DFT results

Task: estimate the GGA-PBEsol result for IrRhCu6 intermetallic [P-6m2].
Answer: density of states within about 0.2 eV of the Fermi energy 0.901 states/eV per atom, arithmetic mean of the Voigt and Reuss shear moduli 38.98 GPa, Hill Young's modulus EH 109.9 GPa, elastic stiffness c11 258.2 GPa, elastic stiffness c12 220.4 GPa and elastic stiffness c13 132.0 GPa

Q: What does GGA-PBEsol give for WC-type NbN?
A: The density of states within about 0.2 eV of the Fermi energy is 0.125 states/eV per atom, the arithmetic mean of the Voigt and Reuss shear moduli is 228.7 GPa, the Hill Young's modulus EH is 560.0 GPa, the elastic stiffness c11 is 604.9 GPa, the elastic stiffness c12 is 221.6 GPa and the elastic stiffness c13 is 148.6 GPa.
Measurements on NbN (hexagonal epsilon-NbN, P63/mmc) find a shear modulus of 200.5 GPa (ceramic, 300 K, ultrasonic interferometry). Measurements on NbN (ε, hexagonal, P63/mmc) find a Young's modulus of 480 GPa.

Task: estimate the SCAN result for Pb2ZnSe2Te [I4/mmm].
Answer: density of states within about 0.2 eV of the Fermi energy 0.092 states/eV per atom

Task: estimate the GGA-PBE result for ZrTiSi (zirconium titanium silicide) [R3m].
Answer: density of states within about 0.2 eV of the Fermi energy 0.480 states/eV per atom and ⟨vF⟩ 2.366 10⁵ m/s

Q: What does LDA (VWN) give for MoSi2-type Ti2Pd [I4/mmm] (+0.75% biaxial strain in the (001) plane)?
A: The density of states within about 0.2 eV of the Fermi energy is 0.626 states/eV per atom and the ⟨vF⟩ is 4.186 10⁵ m/s.

Task: estimate the GGA-PBE result for TiMo2 [I4/mmm].
Answer: density of states within about 0.2 eV of the Fermi energy 0.807 states/eV per atom, ⟨vF⟩ 4.730 10⁵ m/s, arithmetic mean of the Voigt and Reuss shear moduli 86.58 GPa, Hill Young's modulus EH 226.2 GPa, elastic stiffness c11 382.3 GPa and elastic stiffness c12 98.73 GPa

Q: What does GGA-PBEsol give for Ag2CuAl intermetallic [I-4m2]?
A: The density of states within about 0.2 eV of the Fermi energy is 0.299 states/eV per atom, the ⟨vF⟩ is 10.04 10⁵ m/s, the elastic stiffness c11 is 134.5 GPa, the elastic stiffness c12 is 144.1 GPa, the elastic stiffness c13 is 107.2 GPa and the elastic stiffness c33 is 170.6 GPa.

Q: What does GGA-PBEsol give for ZrIr3 intermetallic [P6_3/mmc]?
A: The density of states within about 0.2 eV of the Fermi energy is 0.696 states/eV per atom.

Q: What does GGA-PBEsol give for TaC2 (tantalum carbide) [P6/mmm]?
A: The density of states within about 0.2 eV of the Fermi energy is 0.450 states/eV per atom and the ⟨vF⟩ is 7.792 10⁵ m/s.

Task: estimate the LDA result for Au [Fm-3m] (at 12 GPa).
Answer: density of states within about 0.2 eV of the Fermi energy 0.270 states/eV per atom and ⟨vF⟩ 13.68 10⁵ m/s

Q: What does r²SCAN give for AgAl3 intermetallic [P-3m1]?
A: The density of states within about 0.2 eV of the Fermi energy is 0.323 states/eV per atom and the ⟨vF⟩ is 11.04 10⁵ m/s.

Q: What does LDA give for TiW2 intermetallic [P-3m1]?
A: The density of states within about 0.2 eV of the Fermi energy is 1.018 states/eV per atom and the ⟨vF⟩ is 3.990 10⁵ m/s.

Q: What does GGA-PBEsol give for silver subfluoride (Ag2F)?
A: The density of states within about 0.2 eV of the Fermi energy is 0.124 states/eV per atom, the Drude ħω_p (rms average over x, y and z) is 4.706 eV, the in-plane Drude plasma frequency is 5.457 eV, the intraband plasma energy for polarisation parallel to the c axis is 2.623 eV, the ρ × λ (directional average) is 22.72 10⁻¹⁶ Ω m² and the (ρλ)_ab is 16.98 10⁻¹⁶ Ω m².

Q: What does MS2 give for NbC (niobium carbide) [P-6m2]?
A: The density of states within about 0.2 eV of the Fermi energy is 0.808 states/eV per atom and the ⟨vF⟩ is 3.669 10⁵ m/s.

Task: estimate the r²SCAN result for B2 ScRu [Pm-3m] (-1% biaxial strain in the (001) plane).
Answer: density of states within about 0.2 eV of the Fermi energy 0.777 states/eV per atom, ⟨vF⟩ 5.952 10⁵ m/s, Drude ħω_p (rms average over x, y and z) 7.615 eV, in-plane Drude plasma frequency 7.640 eV, intraband plasma energy for polarisation parallel to the c axis 7.566 eV and ρ × λ (directional average) 6.566 10⁻¹⁶ Ω m²

Task: estimate the GGA-PBE result for YB6 (yttrium boride) [Pm-3m] (+1.5% isotropic strain within the (001) plane).
Answer: density of states within about 0.2 eV of the Fermi energy 0.127 states/eV per atom

Task: estimate the RPBE result for IrAl3 intermetallic [P6_3/mmc] (-4.5% isotropic strain within the (0001) plane).
Answer: density of states within about 0.2 eV of the Fermi energy 0.235 states/eV per atom, E_strain 91.14 meV per atom and average in-plane stress (tensile positive) -22.53 GPa

Q: What does r²SCAN give for CsCl-type RuAl (-2.25% isotropic strain within the (111) plane)?
A: The density of states within about 0.2 eV of the Fermi energy is 0.721 states/eV per atom, the ⟨vF⟩ is 5.957 10⁵ m/s, the Drude ħω_p (rms average over x, y and z) is 8.197 eV, the in-plane Drude plasma frequency is 8.275 eV, the intraband plasma energy for polarisation parallel to the c axis is 8.038 eV and the ρ × λ (directional average) is 5.488 10⁻¹⁶ Ω m².

Q: What does GGA-PBE give for LaCu2Si2 (lanthanum copper silicide) [I4/mmm]?
A: The density of states within about 0.2 eV of the Fermi energy is 0.291 states/eV per atom.

Task: estimate the GGA-PBEsol result for AsAlNSb [R3m].
Answer: density of states within about 0.2 eV of the Fermi energy 0.071 states/eV per atom

Task: estimate the r²SCAN result for Pt2Al3 intermetallic [P-3m1] (+3% isotropic strain within the (0001) plane).
Answer: density of states within about 0.2 eV of the Fermi energy 0.178 states/eV per atom, Drude ħω_p (rms average over x, y and z) 5.547 eV, in-plane Drude plasma frequency 6.030 eV, ρ × λ (directional average) 16.65 10⁻¹⁶ Ω m², (ρλ)_ab 14.09 10⁻¹⁶ Ω m² and product of resistivity and electron mean free path along the c direction 26.14 10⁻¹⁶ Ω m²

Q: What does r²SCAN give for zeta′-Au5Sn (under uniaxial strain of +2.4% in the [0001] direction)?
A: The density of states within about 0.2 eV of the Fermi energy is 0.233 states/eV per atom, the Drude ħω_p (rms average over x, y and z) is 6.203 eV, the in-plane Drude plasma frequency is 6.669 eV, the intraband plasma energy for polarisation parallel to the c axis is 5.147 eV, the ρ × λ (directional average) is 13.82 10⁻¹⁶ Ω m² and the (ρλ)_ab is 11.79 10⁻¹⁶ Ω m².

Q: What does LDA give for β-LiAl [Fd-3m] (at 5 GPa)?
A: The density of states within about 0.2 eV of the Fermi energy is 0.158 states/eV per atom and the ⟨vF⟩ is 5.293 10⁵ m/s.

Task: estimate the r²SCAN result for Nb3Os [Pm-3n] (on the lattice of Mo3Os).
Answer: density of states within about 0.2 eV of the Fermi energy 0.579 states/eV per atom

Task: estimate the GGA-PBE result for L12 Ni3Ge [Pm-3m] (under uniaxial strain of +2.4% in the [111] direction) (remark: doubtful).
Answer: density of states within about 0.2 eV of the Fermi energy 0.505 states/eV per atom

Task: estimate the GGA-PBE result for rock-salt TaC (under uniaxial strain of +1.2% in the [001] direction).
Answer: density of states within about 0.2 eV of the Fermi energy 0.323 states/eV per atom, ⟨vF⟩ 9.393 10⁵ m/s, Drude ħω_p (rms average over x, y and z) 8.116 eV, in-plane Drude plasma frequency 8.143 eV, intraband plasma energy for polarisation parallel to the c axis 8.060 eV and ρ × λ (directional average) 7.109 10⁻¹⁶ Ω m²
Measurements on unstrained TaC (Fm-3m) find a plasma energy of 7.9 eV (fit to optical phase data).

Q: What does r²SCAN give for body-centered cubic Ba (under uniaxial strain of -1.2% in the [111] direction)?
A: The density of states within about 0.2 eV of the Fermi energy is 1.236 states/eV per atom, the ⟨vF⟩ is 3.964 10⁵ m/s, the Drude ħω_p (rms average over x, y and z) is 2.894 eV, the in-plane Drude plasma frequency is 2.906 eV, the intraband plasma energy for polarisation parallel to the c axis is 2.869 eV and the ρ × λ (directional average) is 25.76 10⁻¹⁶ Ω m².

Q: What does GGA-PBE give for cubic Laves phase LaNi2?
A: The density of states within about 0.2 eV of the Fermi energy is 0.589 states/eV per atom.

Q: What does LDA give for LuPd2Si2 (lutetium palladium silicide) [I4/mmm]?
A: The density of states within about 0.2 eV of the Fermi energy is 0.492 states/eV per atom.

Task: estimate the r²SCAN result for Ni2Si (nickel silicide) [I4/mmm].
Answer: density of states within about 0.2 eV of the Fermi energy 0.377 states/eV per atom and ⟨vF⟩ 6.893 10⁵ m/s

Q: What does r²SCAN give for 4H-Ag [P6_3/mmc]?
A: The density of states within about 0.2 eV of the Fermi energy is 0.261 states/eV per atom, the ⟨vF⟩ is 14.39 10⁵ m/s, the Drude ħω_p (rms average over x, y and z) is 9.192 eV, the in-plane Drude plasma frequency is 9.191 eV, the intraband plasma energy for polarisation parallel to the c axis is 9.194 eV and the ρ × λ (directional average) is 8.553 10⁻¹⁶ Ω m².
Experimentally, Ag (Fm-3m) has a plasma energy of 9.2 eV (Drude fit with constant interband permittivity) and a plasma energy of 9.01 eV (Drude fit by eye to infrared optical constants). Experimentally, Ag (phase not stated) has a plasma energy of 9.01 eV (Drude fit to measurements, epsilon infinity taken as 1).

Q: What does TPSS give for rock-salt ScS (at a pressure of 7.5 GPa) (remark: doubtful: the cell isn't fully relaxed)?
A: The density of states within about 0.2 eV of the Fermi energy is 0.475 states/eV per atom and the ⟨vF⟩ is 7.921 10⁵ m/s.